AuLi2P (space group P6_3/mmc, No. 194)
functional: GGA-PBE
density of states within about 0.2 eV of the Fermi level: 0.076 states/eV per atom
shear modulus (Hill average): 28.40 GPa
Young's modulus (Hill average): 73.70 GPa
elastic constant C11: 135.2 GPa
elastic constant C12: 81.88 GPa
elastic constant C13: 15.02 GPa

fluorite-type CoSi2 (space group Fm-3m)
functional: r²SCAN
density of states within about 0.2 eV of the Fermi level: 0.333 states/eV per atom
mean Fermi velocity: 7.666 10⁵ m/s

ordered In0.5GaAl0.5O3 (space group R3, No. 146)
functional: GGA-PBEsol
elastic constant C44: 77.91 GPa
highest zone-centre vibration of the computed cell: 662.8 cm⁻¹
energy of mixing from In3AlO6 and Ga3AlO6 in the R3 structure: 16.48 meV/atom
Poisson's ratio (Hill average): 0.309
longitudinal speed of sound in a polycrystal: 7.246 km/s
transverse speed of sound in a polycrystal: 3.809 km/s

BiAu3 (space group Pmmn, No. 59), (100) surface, 11.6 Å film
functional: GGA-PBE
mean distance to the nearest neighbour: 2.906 Å
distance between the film's outermost nuclei: 9.284 Å

Sn2TiS6 (space group C2/m, No. 12), free-standing 2D crystal, 2 layers
functional: r2SCAN+D3(BJ)
mean distance to the nearest neighbour: 2.497 Å
height between the outermost atoms: 8.881 Å
mean spacing of the layers: 5.899 Å

ordered LiCl0.5Br0.5 (space group P4/mmm, No. 123)
functional: GGA-PBE
lattice constant a: 3.780 Å
lattice constant c: 5.328 Å

BiSbSeTe2 (space group P2/m), sheet, 1 layer
functional: r2SCAN+D3(BJ)
formation energy: -0.2 eV/atom

SnGa3 (space group Cm, No. 8)
functional: revPBE
density of states within about 0.4 eV of the Fermi level: 0.275 states/eV per atom

Zn4S3Te (space group Amm2)
functional: PET-MAD-S 1.6 (machine-learned potential)
volume: 22 Å³/atom

hexagonal CsMgCl3 (space group P63/mmc)
functional: HSE
theoretical widest gap near the Fermi level: 6.607 eV
theoretical gap between filled and empty levels: 6.607 eV
lab value: band gap 8.5 eV

rock-salt titanium carbide, (001) surface, 4.3 Å film
functional: GGA-PBEsol
work function: 3.9 eV
lab value: work function 3.8 eV ((001) face, experiment quoted from Oshima et al.)

HfSeTe (space group P3m1), sheet, 2 layers
functional: GGA-PBEsol
density of states within about 0.2 eV of the Fermi level: 0.228 states/eV per atom

Al5NiCo (space group Cm, No. 8)
functional: MACE-MPA-0 (machine-learned potential)
bulk modulus: 114 GPa

GeYSbTe4, neutral Sb-on-Y antisite in a sheet, 28-atom cell
functional: rVV10
height between the outermost atoms: 11.62 Å
mean outward shift of the defect site's first shell of neighbours: 0.073 Å
largest shift of a host atom: 0.332 Å

GeS (space group R3m), (11-20) surface, 15.0 Å film
functional: r²SCAN
electron affinity: 4.0 eV
lab value: GeS (Pnma): electron affinity 4.11 eV (photoemission ionisation energy minus band gap)

ordered CdSe0.2Te0.8 (space group R3m, No. 160), (010) surface, 6.9 Å film
functional: GGA-PBEsol
ionization potential: 5.4 eV